DFT results

r2SCAN predicts that Cs3Y(BO3)2 (P-3m1) has a hole eff. mass (ab plane) of 1.7 m_0.
r2SCAN predicts that Ce(PO4)Cl (C2/m) has a mh* (∥ c) of 0.59 m_0.
r²SCAN+rVV10 gives Cs5Br4F (I4) a hole eff. mass (ab plane) of 3.2 m_0 and a mh* (∥ c) of 6.4 m_0.
r2SCAN gives InLiS4Zr (Imma, orthorhombic) a mh* (∥ a) of 0.50 m_0, a hole eff. mass (b direction) of 1.9 m_0 and a mh* (∥ c) of 4.9 m_0.
r²SCAN+U gives MnO4Pd (P2_1/c, monoclinic) a hole eff. mass (b direction) of 4.7 m_0, an effective hole mass 7° away from the [10−1] direction of 5.0 m_0 and an effective hole mass 8° away from the [101] direction of 7.3 m_0.
r²SCAN+rVV10 gives C6H5F (P4_32_12, tetragonal) a hole eff. mass (ab plane) of 5.2 m_0 and a mh* (∥ c) of 4.4 m_0.
r²SCAN+rVV10 predicts that BS (R3m, rhombohedral) has a hole eff. mass (ab plane) of 2.2 m_0 and a mh* (∥ c) of 0.26 m_0. In experiments on it, the hole mass is 0.93 m_e (in the basal plane, 295 K, micro-ARPES).
r²SCAN+U predicts that FeO5PbPu (C2/c, monoclinic) has a hole mass 2° off the bc-plane normal of 4.7 m_0, a hole band mass in a direction inclined at 2° to [001] of 6.3 m_0 and a hole eff. mass (b direction) of 48 m_0.
r2SCAN predicts that CuLa2O10Ti3 (I-4m2, tetragonal) has a hole eff. mass (ab plane) of 1.7 m_0.
r²SCAN+rVV10 predicts that Li2ZrBr6 (P-31m) has a hole eff. mass (ab plane) of 3.8 m_0 and a mh* (∥ c) of 0.56 m_0.
r2SCAN gives gamma-B3BiO6 an effective hole mass 15° away from the [10−1] direction of 2.3 m_0, an effective hole mass 14° away from the [101] direction of 2.8 m_0 and a hole eff. mass (b direction) of 3.1 m_0.
r²SCAN+rVV10 gives CsK2AgBr4 (Cmcm) a mh* (∥ c) of 1.5 m_0, a mh* (∥ a) of 3.0 m_0 and a hole eff. mass (b direction) of 42 m_0.
r2SCAN gives CuPaS3 (Cmcm, orthorhombic) a mh* (∥ c) of 0.17 m_0, a mh* (∥ a) of 0.37 m_0 and a hole eff. mass (b direction) of 1.6 m_0.
r²SCAN+rVV10 gives C16H34Cu2N8O2PtS4 (P-1, triclinic) an effective hole mass 5° away from the [1−10] direction of 8.2 m_0 and a hole band mass in a direction inclined at 7° to [001] of 21 m_0.
r2SCAN predicts that O11Sr4Zr4 (P1, triclinic) has an effective hole mass 4° away from the [1−10] direction of 0.39 m_0, an effective hole mass 5° away from the [110] direction of 3.8 m_0 and a hole band mass in a direction inclined at 3° to [001] of 7.5 m_0.
r²SCAN+U gives Ba2MnNbO6 (C2/c, monoclinic) an effective hole mass 4° away from the [101] direction of 0.95 m_0, a hole eff. mass (b direction) of 1.2 m_0 and an effective hole mass 4° away from the [10−1] direction of 1.5 m_0.
r²SCAN+rVV10 gives C6H6CoNO3P (P-1, triclinic) a hole effective mass mh* at 16° from [010] of 6.1 m_0 and a hole effective mass at 10° from the a axis of 35 m_0.
r²SCAN+rVV10 predicts that O2Pt (R-3m, rhombohedral) has a hole eff. mass (ab plane) of 2.6 m_0 and a mh* (∥ c) of 4.1 m_0.
r²SCAN+rVV10 predicts that CsKS2SeTi (C2/m, monoclinic) has a hole mass 2° off the bc-plane normal of 1.3 m_0, a hole eff. mass (b direction) of 6.0 m_0 and a hole band mass in a direction inclined at 2° to [001] of 6.4 m_0.
r²SCAN+rVV10 gives C12H17NO4 (P-1, triclinic) a hole effective mass at 14° from the a axis of 4.4 m_0, an effective mass of holes at 15° to the ab-plane normal of 8.6 m_0 and a hole effective mass mh* at 8° from [010] of 30 m_0.
r2SCAN predicts that BaCuF5 (C2/m, monoclinic) has an effective hole mass 18° away from the [101] direction of 6.0 m_0 and an effective hole mass 7° away from the [10−1] direction of 41 m_0.
r²SCAN+rVV10 gives C16H17NO (P2_1, monoclinic) a hole eff. mass (b direction) of 2.3 m_0, an effective hole mass 7° away from the [10−1] direction of 5.0 m_0 and an effective hole mass mh parallel to [101] of 13 m_0.
r²SCAN+rVV10 gives GdInSe2 (R-3m, rhombohedral) a hole eff. mass (ab plane) of 0.45 m_0 and a mh* (∥ c) of 0.16 m_0.
r2SCAN predicts that Ba2NO3Ta (Immm, orthorhombic) has a hole eff. mass (b direction) of 0.16 m_0, a mh* (∥ a) of 1.2 m_0 and a mh* (∥ c) of 48 m_0.
r²SCAN+rVV10 predicts that Br6CsGaNp (P312, trigonal) has a hole eff. mass (ab plane) of 8.9 m_0 and a mh* (∥ c) of 4.0 m_0.
r2SCAN predicts that Cd3F6GeSe2 (C2/m, monoclinic) has a hole band mass in a direction inclined at 4° to [001] of 1.2 m_0, a hole eff. mass (b direction) of 5.3 m_0 and a hole mass 4° off the bc-plane normal of 14 m_0.
r²SCAN+U gives MoO6TaTi (P-31c, trigonal) a hole eff. mass (ab plane) of 18 m_0 and a mh* (∥ c) of 15 m_0.
r²SCAN+U gives Mn2Na2O3 (P4_32_12, tetragonal) a hole eff. mass (ab plane) of 2.2 m_0.
r²SCAN+rVV10 gives Cl6Cu2Pt (R-3, rhombohedral) a hole eff. mass (ab plane) of 6.0 m_0 and a mh* (∥ c) of 21 m_0.
r2SCAN gives Ca2O8Pd3 (R-3m, rhombohedral) a hole eff. mass (ab plane) of 8.0 m_0 and a mh* (∥ c) of 3.2 m_0.
r2SCAN predicts that IO4Sc3 (Cmcm, orthorhombic) has a mh* (∥ a) of 0.94 m_0, a hole eff. mass (b direction) of 2.0 m_0 and a mh* (∥ c) of 2.5 m_0.
r2SCAN predicts that K3WN3 (Cmcm) has a mh* (∥ c) of 3.0 m_0, a hole eff. mass (b direction) of 6.1 m_0 and a mh* (∥ a) of 9.1 m_0.